crystal; space group; case; functional; computed energy band gap [eV]; expt.
rhombohedral BrPPbSr; R3m, rhombohedral; -; hybrid DFT (HSE06); 2.0; -
rhombohedral KLuS2; R-3m, rhombohedral; -; hybrid DFT (HSE06); 3.3; optical gap 4.03 eV (at room temperature, by photoluminescence excitation, on Eu-doped single-crystalline platelets)
monoclinic S4Se2Sn2Zr; C2/m, monoclinic; (001) plane strained biaxially by +3%; r2SCAN+D3(BJ); 0.4; -
rhombohedral Pb4Sn3Te7; R3m, rhombohedral; (0001) plane strained biaxially by -3.6%; BEEF-vdW; 0.0; -
orthorhombic Al4Ca2CuPt; Amm2, orthorhombic; lattice fixed to that of Ba2PtCuAl4; hybrid DFT (HSE06); 0.0; -
monoclinic HfSe3; P21/m, monoclinic; -; HSE06+D3(BJ); 1.0; band gap 1.02 eV
monoclinic MgNZr2; C2/m, monoclinic; -; HSE12; 0.0; -
C4H14I2CoN2O6; P21/c; -; DFT (r2SCAN); 1.8; -